DFT results

SnSi2O6 [C222], at 12 GPa / SevenNet-0+D3(BJ) (machine-learned potential) / cell volume per atom: 10.7 Å³/atom
niobium(II) oxide [Pm-3m], -1% biaxial strain in the (001) plane / DFT (PBE) / cell volume per atom: 12.7 Å³/atom; vs expt.: unstrained NbO (Pm-3m): volume = 12.44 Å³/atom (diffraction)
LaScB2O6 [R-3], +1.5% uniaxial strain along [11-20] / r2SCAN meta-GGA (remark: doubtful) / directionally averaged hole effective mass (harmonic mean): 1.868 m_e
MgZnO2 [R3m], +2.4% biaxial strain in the (0001) plane, other dimensions held / DFT (PBEsol) (remark: without LO-TO splitting) / top zone-centre optical mode: 511 cm-1
L12 Fe3Ge, on the lattice of Fe3Si / DFT (PBE) / calculated electronic band gap: 0.00 eV
AgPdAl2 [Fm-3m] / revPBE / mean density of states in a window of roughly ±0.2 eV centred on E_F: 0.211 states/eV per atom / mean Fermi velocity ⟨v_F⟩: 12.59 10⁵ m/s
SiGe [P-6m2], +0.8% biaxial strain in the (0001) plane / GFN1-xTB (tight binding) / cell volume per atom: 23.4 Å³/atom
SrAl2TiO6 [R32] / SevenNet-l3i5 (machine-learned potential) (remark: without LO-TO splitting) / top zone-centre optical mode: 805 cm-1
GaB2AsSb2 [Imm2] / DFT (PBEsol) / theoretical density: 5.861 g/cm^3 / mean distance to the closest neighbouring atom: 2.206 Å / cell length a: 3.788 Å / cell parameter along the b axis: 11.28 Å / unit-cell edge length c: 5.433 Å / average nearest-neighbor distance at the 4-coordinate B site: 2.243 Å
Cd2AsBr [R-3m], on the lattice of Cd2AsI / r2SCAN meta-GGA / mean density of states in a window of roughly ±0.2 eV centred on E_F: 0.195 states/eV per atom / mean Fermi velocity ⟨v_F⟩: 5.136 10⁵ m/s
BaHf2O5 [C2/m], +1.5% uniaxial strain along [010] / DFT (PBEsol) / distance from hafnium to the furthest atom in its first coordination sphere: 2.327 Å / mean ε_trans: -0.499 %
InGaAs2 [P3m1], on the lattice of InGaSb2 / DFT (PBEsol) / G_Hill: 23.03 GPa / Hill Young's modulus E_H: 47.90 GPa / C11: 49.36 GPa / C12: 3.89 GPa / C13: -1.50 GPa / C33: 55.63 GPa
MoReS3Te [P3m1], at 0.5 GPa / PBE+D3(BJ) / cell volume per atom: 18.8 Å³/atom
CoFe [Cmmm], +0.5% uniaxial strain along [001] / DFT (PBEsol) / cell volume per atom: 10.9 Å³/atom; vs expt.: unstrained CoFe (Pm-3m): volume = 11.66 Å³/atom (diffraction)
TeSe [P3221], +1.6% biaxial strain in the (0001) plane, other dimensions held / PET-OMat-S+D3(BJ) (machine-learned potential) (remark: without LO-TO splitting) / top zone-centre optical mode: 176 cm-1
4H-SnS2 [P63mc] / HSE06 hybrid DFT / calculated electronic band gap: 1.89 eV; vs expt.: band gap = 2.22 eV (4-layer polytype, optical absorption)
In2PAs [P3m1] / r2SCAN meta-GGA / cell volume per atom: 27.0 Å³/atom
Bi2SeTe2, sheet, +1% uniaxial strain in its plane, at right angles to a shortest lattice vector / HSE06@PBE (remark: doubtful) / CBM depth below vacuum: 4.77 eV
WMo2S6 [Cm] / PBE+D3(BJ) / cell length a: 5.464 Å / cell parameter along the b axis: 9.464 Å / unit-cell edge length c: 6.268 Å / theoretical density: 6.083 g/cm^3 / mean distance to the closest neighbouring atom: 2.401 Å / β angle of the conventional unit cell: 106.9 °
Fe4Pt [I4/mmm] / DFT (PBE) / formation energy per atom: -0.06 eV per atom
AgIn2Sn2 [I4/mmm] / PET-OMAD-S (machine-learned potential) / G_Hill: 10.25 GPa / Hill Young's modulus E_H: 28.82 GPa / C11: 67.89 GPa / C12: 42.64 GPa / C13: 45.48 GPa / C33: 57.00 GPa
chalcopyrite-type zinc tin antimonide, -0.8% uniaxial strain along [001] / DFT (PBEsol) / cell volume per atom: 31.0 Å³/atom
smithsonite (zinc(II) carbonate), -3% biaxial strain in the (10-10) plane, other dimensions held / DFT (PBE) (remark: doubtful) / mean biaxial stress (tension positive): -8.909 GPa
Mg2Cd2Se3Te [Pmm2] / DFT (PBE) / formation energy per atom: -0.86 eV per atom